Calculated properties

DFT (PBE) predicts that a two-dimensional structure of WCrO6 (+2% in-plane biaxial strain) has an average nearest-neighbor distance of 1.729 Å, a distance between the outermost atomic planes of 6.047 Å, a shortest center-to-vertex distance in the Cr coordination polyhedron of 1.576 Å and a largest Cr–ligand distance in the first coordination shell of 1.597 Å. DFT (PBEsol) predicts that SnGe2SiO8 [P2, No. 3] has a conduction-band effective mass of 0.22 m_e. DFT (PBEsol) gives YNiC2 [Amm2, No. 38] (-1% (001) biaxial strain) a density of states within about 0.2 eV of the Fermi energy of 0.338 states/eV per atom, a Fermi velocity averaged over the Fermi surface of 3.423 10⁵ m/s, a strain energy per atom of 2.294 meV per atom and a mean in-plane stress (negative in compression) of -3.003 GPa. vdW-DF2 predicts that NbPtSe4 [C2/m, No. 12] has a density of states within about 0.2 eV of the Fermi energy of 0.638 states/eV per atom. When unstrained RuSi0.5Ge0.5 (alloy, P213) is measured, the band gap is 0.2 eV (electrical transport). HSE06@PBE gives Ru2GeSi [P21] (+0.8% uniaxial strain along [010]) (remark: doubtful: the step to a band edge, which was taken from another method's bands, may not hold here) a theoretical E_gap of 0.23 eV. DFT (PBEsol) gives HfN [F-43m, No. 216] a density of states within about 0.2 eV of the Fermi energy of 0.328 states/eV per atom and a Fermi velocity averaged over the Fermi surface of 7.341 10⁵ m/s. HSE06@PBE gives Ge2NPO [Cc, No. 9] (+3.6% (001) biaxial strain) a theoretical lowest direct band-gap energy E_dir of 3.146 eV. SevenNet-0 (machine-learned potential) predicts that FeNi2O4 [Fd-3m, No. 227] (-0.75% (001) biaxial strain) has a cell volume per atom of 10.4 Å3/atom. DFT (r2SCAN) gives SnPb2C3 [Imm2, No. 44] a theoretical E_gap of 0.00 eV. DFT (LDA) predicts that KMgSb [P4/nmm, No. 129] (-3% (110) biaxial strain) (remark: without LO-TO splitting) has an ω_max(Γ) of 279 cm-1. When Cs2SnCl6 (Fm-3m) is measured, the band gap is 3.9 eV (vacancy-ordered double perovskite). GW (G₀W₀@PBE) gives vacancy-ordered double perovskite Cs2SnCl6 a theoretical E_gap of 5.24 eV. DFT (PBE) predicts that a two-dimensional structure of Y2C2IBr (uniaxial strain ε_yy = -3%, y in-plane and ⊥ shortest lattice vector) has a transverse in-plane strain ε_trans of 0.163 %.